DFT results

According to SG4, ordered W0.75Mo1.25Ta (space group Imm2) has a mean atomic volume of 16.1 Å^3/atom.
At the GGA-PBEsol level, Hf2N6TaV3 (space group R32) shows a lowest Γ-point phonon frequency excluding acoustic modes (imaginary reported as negative) of 141.3 1/cm, an ab-plane electron-phonon resistivity at 300 K of 75.66 micro-ohm cm, a ρc (phonon-limited, 300 K) of 43.48 micro-ohm cm, an electron-phonon coupling constant λ of 0.541 and an electronic mean free path at T = 300 K of 3.233 nm.
According to MACE-MPA-0 (machine-learned potential), ordered Zn0.25Cd0.75O2 (space group R-3) has a formation enthalpy of -0.74 eV per atom.
At the r2SCAN meta-GGA level, Al2BaTe4 (space group I422) shows a formation enthalpy of -1.07 eV per atom.
According to HSE06 hybrid DFT, TiPtCu2 (space group I4/mmm) (remark: doubtful: it includes the strain energy of another functional's geometry) has a formation enthalpy of -0.47 eV per atom.
According to rVV10, S3SeSnTi (space group Pm) (P = 4 GPa) has a mean atomic volume of 20.8 Å^3/atom.
At the PET-OMat-S (machine-learned potential) level, Br2Cl2CsLi2Rb (space group Amm2) shows a formation enthalpy of -1.90 eV per atom.
At the GGA-PBEsol level, Ag2CdGeSe2Te2 (space group Fmm2) shows a mean atomic volume of 28.4 Å^3/atom.
At the r2SCAN meta-GGA level, BaCaS4Si (space group P21/m) shows a calculated density of 3.172 g/cm³, an avg. NN distance rNN of 2.360 Å, a lattice parameter a of 6.539 Å, a unit cell dimension b of 6.699 Å, a c of 8.386 Å and a cell angle beta (conventional cell) of 108.0 degrees.
According to HSE12s, Cu3S2TaTe2 (space group Cmm2) (P = 2 GPa) has a calculated minimum direct energy gap of 2.284 eV.
At the r2SCAN meta-GGA level, OTe3Zn4 (space group P-43m) (remark: doubtful) shows a density of states N(E) averaged over approximately EF ± 0.2 eV of 0.175 states/eV per atom.
At the PET-OMat-S (machine-learned potential) level, HgZn5S4Se2 (space group P3m1) shows a mean atomic volume of 22.4 Å^3/atom.
According to SevenNet-l3i5+D3(BJ) (machine-learned potential), BiOS2Sb (space group P4/nmm) (ε_biax = +3% in the (001) plane) (remark: without LO-TO splitting) has an ω_max(Γ) of 487 1/cm.
At the r2SCAN meta-GGA level, Ag2PbS4Sr (space group I-42m) (ε_[100] = -0.75%, uniaxial) (remark: without LO-TO splitting) shows an ω_max(Γ) of 307 1/cm.
In the lab, unstrained Pt (Fm-3m) shows a resistivity of 10.6 μΩ cm (wire), a resistivity of 10.6 μΩ cm (bulk) and an electron–phonon coupling constant of 0.6 (empirical, from tunnelling, Tc and specific heat). At the r2SCAN meta-GGA level, Pt (ε_[111] = +1%, uniaxial) shows an ab-plane electron-phonon resistivity at 300 K of 9.955 micro-ohm cm, a ρc (phonon-limited, 300 K) of 10.73 micro-ohm cm, an electron-phonon coupling constant λ of 0.688 and an electronic mean free path at T = 300 K of 5.081 nm.
According to r²SCANh, In2MgSSeTe2 (space group P1) has a calculated energy band gap of 2.07 eV.
According to r2SCAN meta-GGA, Cu4PtTa (space group F-43m) has a formation enthalpy of -0.20 eV per atom.
In experiments on BaCd2P2 (P-3m1), the band gap is 1.46 eV (powder, photoluminescence). At the vdW-DF-cx level, BaCd2P2 (space group P-3m1) shows a calculated energy band gap of 0.78 eV.
At the HISS level, IrRhTi4 (space group P4/mmm) (remark: without LO-TO splitting) shows an ω_max(Γ) of 401 1/cm.
At the HISS level, Z-phase CrNTa (space group P4/nmm) shows a calculated energy band gap of 0.00 eV.
According to GGA-PBEsol, Au3NbSSe2Te (space group Cm) has a bulk modulus K of 37 GPa.
According to r2SCAN meta-GGA, CdHgSTe (space group R3m) (ε_biax = -3.6% in the (10-10) plane) has a mean atomic volume of 29.3 Å^3/atom.
Experimentally, unstrained MnTe2 (cubic, Pa-3) has an ordered moment of 5 μB (for Mn, 4.2 K). At the HISS level, MnTe2 (space group P-3m1) (same cell size and shape as VTe2) shows a max. atomic spin moment ms of 4.136 Bohr magnetons.
According to PET-MAD-S 1.6 (machine-learned potential), GaPtSc (space group P-6m2) has an isotropic shear modulus μ (Hill approximation) of 47.69 GPa, a VRH Young's modulus of 126.1 GPa, a single-crystal elastic constant C11 of 239.1 GPa, a single-crystal elastic constant C12 of 137.5 GPa, a single-crystal elastic constant C13 of 72.09 GPa and a single-crystal elastic constant C33 of 123.3 GPa.
At the HISS+SOC level, PbTe4Zn3 (space group P-43m) shows a calculated minimum direct energy gap of 1.682 eV and a harmonic mean of the directional hole effective masses of 0.372 m_e.
According to HSE12s, CuGaIrPd (space group F-43m) (P = 10 GPa) has a mean atomic volume of 12.9 Å^3/atom.
At the N12 level, wurtzite GaAs (space group P63mc) shows a ΔE relative to the ZB phase of 10.94 meV/atom.
At the PET-OMAD-S (machine-learned potential) level, As3B4Bi3In2 (space group P3m1) (remark: without LO-TO splitting) shows an ω_max(Γ) of 619 1/cm.
At the r2SCAN meta-GGA level, AsSn2Te (space group R-3m) (remark: without LO-TO splitting) shows an ω_max(Γ) of 138 1/cm.
At the r2SCAN meta-GGA level, A-Gd2O3 (shear strain of +1.12% between the [1-100] and [0001] directions) shows a max. atomic spin moment ms of 6.906 Bohr magnetons, a ΔE vs. the undeformed cell of 0.446 meV/atom and a σ_shear of 0.899 GPa.
At the GGA-PBEsol level, AuTa (space group Cmcm) (same cell size and shape as TaPt) shows a density of states N(E) averaged over approximately EF ± 0.2 eV of 0.849 states/eV per atom and an average vF of 3.802 10⁵ m/s.
According to HSE06+BSE, ordered Ga0.4Al0.6N (space group Imm2) (P = 5 GPa) has a BSE refractive index at 589 nm of 2.297.